Volume: theory against experiment

Nb2O5 (C2/c)
- calculated, r2SCAN meta-GGA: 13.97 Å³/atom
- calculated, HSE06 hybrid DFT: 13.83 Å³/atom
- experiment: 11.91 Å³/atom (diffraction)

NaGeTaO5 (C2/c)
- calculated, HSE06 hybrid DFT: 13 Å³/atom
- calculated, r2SCAN+rVV10: 12.64 Å³/atom
- calculated, B3LYP: 13.41 Å³/atom
- calculated, SCAN: 12.71 Å³/atom
- calculated, r2SCAN meta-GGA: 12.84 Å³/atom
- calculated, GGA-PBE: 13.23 Å³/atom
- calculated, MACE-MPA-0 (machine-learned potential): 13.5 Å³/atom
- calculated, GGA-PBEsol: 12.93 Å³/atom
- experiment: 12.88 Å³/atom (295 K, diffraction)
- experiment: 12.84 Å³/atom (diffraction)
- experiment: 12.75 Å³/atom (diffraction)

beta-SO3 (P21/c)
- calculated, optB86b-vdW: 13.31 Å³/atom
- calculated, r2SCAN meta-GGA: 13.92 Å³/atom
- calculated, r2SCAN+rVV10: 13.4 Å³/atom
- experiment: 13.78 Å³/atom (diffraction)

YRh5 (P6/mmm)
- calculated, DFT-LDA: 16.05 Å³/atom
- calculated, GGA-PBE: 17 Å³/atom
- calculated, r2SCAN+rVV10: 16.46 Å³/atom
- calculated, the RPA on the volume (on r2SCAN's orbitals): 16.68 Å³/atom
- calculated, SevenNet-0 (machine-learned potential): 17.24 Å³/atom
- calculated, GGA-PBEsol: 16.34 Å³/atom
- calculated, SevenNet-l3i5 (machine-learned potential): 17.25 Å³/atom
- calculated, r2SCAN meta-GGA: 16.63 Å³/atom
- experiment: 16.38 Å³/atom (diffraction)

Cs2GaSb2 (Pnma)
- calculated, r2SCAN+rVV10: 41.81 Å³/atom
- experiment: 42.14 Å³/atom (diffraction)

Cs2SnSe3 (C2/m)
- calculated, DFT-LDA: 37.11 Å³/atom
- calculated, MACE-MPA-0+D3(BJ) (machine-learned potential): 39.21 Å³/atom
- calculated, r2SCAN meta-GGA: 41.2 Å³/atom
- calculated, HSE06 hybrid DFT: 42.15 Å³/atom
- calculated, HSE06+D3: 37.89 Å³/atom
- calculated, GGA-PBEsol: 39.29 Å³/atom
- calculated, MS2: 41.37 Å³/atom
- calculated, GGA-PBE: 43 Å³/atom
- experiment: 41.20 Å³/atom (diffraction)

C12H12N2O8U (P-1)
- calculated, r2SCAN+rVV10: 9.69 Å³/atom
- experiment: 10.54 Å³/atom (296 K, diffraction)
- experiment: 10.22 Å³/atom (210 K, diffraction)

HoNi2Si2 (I4/mmm)
- calculated, r2SCAN meta-GGA: 14.59 Å³/atom
- experiment: 14.77 Å³/atom (diffraction)

Cs2ZrF6 (P-3m1)
- calculated, mBEEF: 20.44 Å³/atom
- calculated, GGA-PBEsol: 19.31 Å³/atom
- calculated, DFT-LDA: 17.56 Å³/atom
- calculated, PBE0: 20.53 Å³/atom
- calculated, PET-OMat-S (machine-learned potential): 20.98 Å³/atom
- calculated, GGA-PBE: 21.13 Å³/atom
- calculated, r2SCAN meta-GGA: 19.62 Å³/atom
- calculated, HSE06 hybrid DFT: 20.53 Å³/atom
- experiment: 19.81 Å³/atom (diffraction)

Ce2Ni7 (P63/mmc)
- calculated, r2SCAN meta-GGA: 13.92 Å³/atom
- experiment: 14.37 Å³/atom (diffraction)

C5H8N2O2 (Pnma)
- calculated, r2SCAN+rVV10: 8.59 Å³/atom
- experiment: 9.17 Å³/atom (150 K, diffraction)

BaBPO5 (P3221)
- calculated, r2SCAN+rVV10: 12.68 Å³/atom
- calculated, r2SCAN0: 12.68 Å³/atom
- calculated, GGA-PBEsol: 12.83 Å³/atom
- calculated, HSE06 hybrid DFT: 12.89 Å³/atom
- calculated, PBE0: 12.88 Å³/atom
- calculated, r2SCAN meta-GGA: 12.85 Å³/atom
- calculated, DFT-LDA: 12.29 Å³/atom
- calculated, MACE-MPA-0 (machine-learned potential): 13.36 Å³/atom
- experiment: 12.75 Å³/atom (diffraction)
- experiment: 12.77 Å³/atom (diffraction)
- experiment: 12.92 Å³/atom (diffraction)